DFT results

HSE06@PBE gives Rb5AuSb2 [R-3m] a calculated smallest direct gap of 1.390 eV.
DFT-PBEsol gives ZrSnS2Se2 [C2] (+3% [010] uniaxial strain, lateral dimensions fixed) (remark: doubtful: it relaxed to a cell whose proportions differ from the given one's by over 8%) a calculated energy gap of 0.88 eV.
DFT-PBEsol predicts that MnFePdNi9 [Amm2] has an E_form of -0.04 eV atom⁻¹.
DFT-PBE gives jacutingaite-type Pd2HgSe3 a cell volume per atom of 21.9 Å^3/atom.
DFT-PBEsol gives GeSiCSn [R3m] (+2% uniaxial deformation along [0001]) a cell volume per atom of 18.6 Å^3/atom.
rigid-ion Morse (force field) gives TiSiO4 (titanium orthosilicate) [P-3m1] a compression modulus of 107 GPa.
GW (G₀W₀@PBE) gives ordered Hf0.5Ti0.5O2 [I-4m2] a calculated energy gap of 3.87 eV. In experiments on Hf0.5Ti0.5O2 (orthorhombic, Pbcn), the optical gap is 3.42 eV (film, annealed, indirect allowed transition, XPS Hf:Ti 0.38:0.62, optical absorption).
DFT-PBEsol predicts that Re3Mn3Pt2 [Amm2] has an a-axis length of 4.212 Å, a b-axis lattice constant of 5.398 Å, a c-axis lattice parameter of 9.292 Å, a ρ of 17.51 g cm⁻³ and a mean NN distance of 2.504 Å.
vdW-DF-C09 predicts that Ti3HfCN3 [Amm2] has a density of states within about 0.2 eV of the Fermi energy of 0.359 states/eV per atom.
DFT (LDA) predicts that YLiS2O8 [Amm2] (P = 15 GPa) has a cell volume per atom of 9.8 Å^3/atom.
rev-vdW-DF2 predicts that NbReS4 [P-6m2] has a cell volume per atom of 18.3 Å^3/atom.
DFT (LDA) predicts that Pb4SnS2Te3 [C2/m] has a minimum optical phonon frequency ω_min at the Γ point (imaginary modes negative) of -37.53 1/cm.
PBEsol+D3(BJ) gives Cd2SSe [P-6m2] (+1.2% biaxial strain in the (0001) plane) a cell volume per atom of 21.0 Å^3/atom.
PBE+D3(BJ) gives As4SSe3I4 [Pm] a mean distance between the As site and its first-shell neighbors of 2.691 Å.
DFT-PBE predicts that GeSe (germanium selenide) [P63mc] has a calculated energy gap of 0.85 eV. In the lab, GeSe (Pnma) shows a band gap of 1.08 eV (indirect).
DFT-PBEsol gives Hg2Sn [Fm-3m] an E_form of 0.04 eV atom⁻¹.
DFT-PBE predicts that SnGeSi2O8 [C2] has an effective mass of electrons of 0.61 m0.
PET-OMat-S (machine-learned potential) predicts that AgCuSn2 [P-3m1] has an E_form of 0.00 eV atom⁻¹.
DFT-PBEsol predicts that Au3NiSn4 [Pmma] has an E_form of -0.22 eV atom⁻¹.
RPBE gives Ti2Zr2MoC5 [R3m] ((0001)-plane biaxial strain: +3%, cell clamped out of plane) a density of states within about 0.2 eV of the Fermi energy of 0.282 states/eV per atom.
DFT-PBEsol predicts that ordered Ge0.625Si0.375 [P3m1] (+2.4% uniaxial deformation along [1-100]) (remark: without LO-TO splitting) has an ω_max(Γ) of 464 1/cm.
PET-MAD-S 1.6 (machine-learned potential) gives ScGaAl2N4 [Pm] an E_form of -1.41 eV atom⁻¹.
DFT-PBE predicts that GeSi2O6 [C2] has a shortest Si–X distance (X in the first shell) of 1.638 Å and a d_max from Si to its first coordination shell of 1.647 Å.
DFT-PBE gives hexagonal manganese telluride (under biaxial strain of -2% in the (0001) plane) (remark: doubtful) a density of states within about 0.2 eV of the Fermi energy of 0.091 states/eV per atom.
DFT-PBE gives NaCl-type lithium iodide a cell volume per atom of 27.3 Å^3/atom. Measurements on it find a volume of 27.00 Å³/atom (diffraction).
SevenNet-0 (machine-learned potential) gives CsRb3H2Br2 [I4/mmm] a G_VRH of 14.18 GPa, a Young's modulus (Voigt–Reuss–Hill average) of 35.40 GPa, an elastic constant C11 of 39.32 GPa, an elastic constant C12 of 2.72 GPa, an elastic constant C13 of 22.35 GPa and an elastic constant C33 of 59.46 GPa.
DFT-PBEsol predicts that MgHgSe2 [R3m] (+1% biaxial strain in the (10-10) plane) has a cell volume per atom of 28.4 Å^3/atom.
rev-vdW-DF2 gives Hf3S4Se2 [P-3m1] a calculated smallest direct gap of 0.938 eV.
DFT-r2SCAN predicts that LuGaAl2O6 [R3] has an effective mass of electrons of 0.38 m0.
DFT-PBEsol gives InGa3Al2N6 [Cm] (-1% uniaxial deformation along [100]) an a-axis length of 11.76 Å, a b-axis lattice constant of 3.213 Å, a c-axis lattice parameter of 7.659 Å, a ρ of 5.491 g cm⁻³, a mean NN distance of 1.925 Å and a shortest In–X distance (X in the first shell) of 2.079 Å.
DFT-HSE06 predicts that Cu2InGaO4 [P-3m1] has a calculated smallest direct gap of 3.011 eV.
DFT-PBEsol gives Nb2ZrPdSi4 [Pm] a cell volume per atom of 15.7 Å^3/atom.